Calculated properties

| Formula | Space group | System | Functional | Remark | Result | lab value |
|---|---|---|---|---|---|---|
| (1 1 3) Ge1 Ni6 Ti1 surface | #123 | non-spin-polarized | DFT (r2SCAN) | - | surface energy γ 2.3 J/m^2 | - |
| (1 2 0) Ge1 Te3 surface | #25 | - | r²SCAN+rVV10 | - | surface energy γ 0.3 J/m^2 | - |
| Mo3I8 | P21/c | - | r²SCAN+rVV10 | - | modulus of rigidity 7 GPa; elastic modulus (E) 18 GPa | - |
| As8 S9 Te3 | #2 | - | HSE06+D3 | - | computed band gap Eg 1.0 eV | - |
| LaAs2P3 | P21/m | - | r²SCAN+rVV10 | - | ΔHf -0.7 eV per atom | - |
| Ag20 Au15 Ti1 | #25 | - | DFT (r2SCAN) | - | theoretical density 13.70 g/cc; decomposition energy ΔEd (compound minus competing phases) 46 meV per atom; cohesion energy 3.21 eV per atom; D(EF) 0.29 per eV per atom | - |
| In4 Pb1 Te7 | #31 | - | r²SCAN+rVV10 | - | incompressibility 17 GPa | - |
| In2 Pd3 Sr1 | #191 | - | DFT (r2SCAN) | - | incompressibility 93 GPa | - |
| (2 1 0) In5 Se8 surface | #216 | - | r²SCAN+rVV10 | perhaps lowered by a distortion | surface energy γ 0.3 J/m^2 | - |
| Al1 Fe2 Y1 | #166 | elements: metals | DFT (r2SCAN) | - | minimum site-exchange energy of two unlike atoms 0.32 eV | - |
| (0 0 1) double perovskite Sr₂CaTeO₆ surface | - | - | DFT (r2SCAN) | - | surface energy γ 1.2 J/m^2 | - |
| F6 Ga1 K1 Zn1 | #149 | - | DFT (r2SCAN) | - | mean atomic volume 15 Å³/atom | - |
| Co2 Fe1 Ga3 | #123 | - | DFT (r2SCAN) | - | modulus of rigidity 81 GPa; elastic modulus (E) 207 GPa | - |
| Mg3Sn2O7 | Cmc21 | - | hybrid DFT (HSE06) | - | computed smallest direct band-gap energy Eg,dir 4.31 eV | - |
| (3 3 1) Ge1 Mg1 Rh2 surface | #225 | - | r²SCAN+rVV10 | - | surface energy γ 1.8 J/m^2 | - |
| TiMo7 | P4/mmm | (100) surface | DFT (r2SCAN) | - | surface energy γ 3.0 J/m^2 | - |
| Bi2 Se4 Sn1 | #166 | - | DFT (r2SCAN) | - | theoretical density 6.87 g/cc; decomposition energy ΔEd (compound minus competing phases) 12 meV per atom; cohesion energy 2.99 eV per atom | - |
| Ga10Ge2O19 | P1 | - | DFT (r2SCAN) | - | modulus of rigidity 49 GPa; elastic modulus (E) 127 GPa | - |
| antifluorite Mg₂Si | - | - | DFT (r2SCAN) | - | ion-clamped dielectric constant (r²SCAN) 12.77 | electronic permittivity = 13.3 (300 K, quoted from Madelung's handbook) |
| Zr2Zn | I4/mmm | (103) surface | DFT (r2SCAN) | - | work function φ 4.2 eV | - |
| NaLi6Au5 | Immm | compare: mixture | RPBE | - | RPBE band gap 0.00 eV | - |
| (1 0 0) Li1 O3 Sc2 surface | #65 | - | r²SCAN+rVV10 | - | surface energy γ 1.3 J/m^2 | - |
| Ge1 Ir2 Y2 | #15 | - | DFT (r2SCAN) | - | minimum site-exchange energy of two unlike atoms 0.82 eV | - |
| G-La2Si2O7 | P21/c | interstitial Cl | the study of a defect (r²SCAN, against HSE06's band edges) | - | ΔEf of the defect at midgap under optimal growth conditions for its formation 1.07 eV; E_f(Cl_i) at EF = E_VBM + Eg/2 with μ_Cl at its elemental value -0.13 eV | - |
| Ge1 Pd7 | #225 | - | DFT (r2SCAN) | - | mean atomic volume 15 Å³/atom | - |
| Zr10Al6N2Cl | C2/m | no spin | DFT (r2SCAN) | - | mean atomic volume 18 Å³/atom | - |
| Ge1 Hf1 Mo1 | #62 | - | DFT (r2SCAN) | - | ΔHf -0.6 eV per atom | - |
| (0 1 1) Pd2 Te1 surface | #62 | - | r²SCAN+rVV10 | perhaps lowered by a distortion | surface energy γ 0.7 J/m^2 | - |
| Hg4 S2 Se1 Te1 | #121 | - | r²SCAN+rVV10 | - | mean atomic volume 29 Å³/atom | - |
| Nd1 O9 Ta3 | #11 | - | hybrid DFT (HSE06) | 4f levels left out | computed smallest direct band-gap energy Eg,dir 5.00 eV | - |
| F48 Hf7 Sn8 Ti1 | #225 | - | r²SCAN0 | - | mean atomic volume 21 Å³/atom | - |
| Cd4 In2 Mn1 Te8 | #119 | - | r²SCAN+rVV10 | - | maximum local magnetic moment 4.37 μB; Js 0.00 T; energy by which FM order is favored over the best competing order -10 meV per magnetic atom | - |